{"formula": "Hf4Zr2NbN7", "sg": "C2/m, no. 12", "xc": "MACE-MPA-0 (machine-learned potential)", "remark": "without LO-TO splitting", "highest optical phonon frequency at Γ [cm⁻¹]": 508}
{"formula": "Sr2ZrHfO6", "sg": "P4mm", "xc": "SevenNet-l3i5 (machine-learned potential)", "remark": "without LO-TO splitting", "highest optical phonon frequency at Γ [cm⁻¹]": 745}
{"formula": "CsYF4", "sg": "R-3m, no. 166", "xc": "PET-MAD-S 1.6+D3(BJ) (machine-learned potential)", "remark": "without LO-TO splitting", "highest optical phonon frequency at Γ [cm⁻¹]": 472}
{"formula": "Na2O", "sg": "Pn-3m, no. 224", "xc": "DFT (PBE)", "remark": "without LO-TO splitting", "highest optical phonon frequency at Γ [cm⁻¹]": 419}
{"formula": "ordered Sc0.5Ga0.5N", "sg": "R-3m, no. 166", "case": "fixed ScAlN2 cell", "xc": "DFT (PBEsol)", "remark": "without LO-TO splitting", "highest optical phonon frequency at Γ [cm⁻¹]": 684}
{"formula": "ZrGeO4", "sg": "I-4m2, no. 119", "xc": "DFT (PBEsol)", "remark": "without LO-TO splitting", "highest optical phonon frequency at Γ [cm⁻¹]": 717, "measured": "ZrGeO4 (I41/a): highest zone-centre phonon 802 cm⁻¹ (powder, Raman spectroscopy)"}
{"formula": "Ge7Si3", "sg": "R3m", "xc": "Tersoff (force field)", "remark": "without LO-TO splitting", "highest optical phonon frequency at Γ [cm⁻¹]": 496}
{"formula": "1T-TiSe2", "xc": "PBE+D3(BJ)", "remark": "without LO-TO splitting", "highest optical phonon frequency at Γ [cm⁻¹]": 313}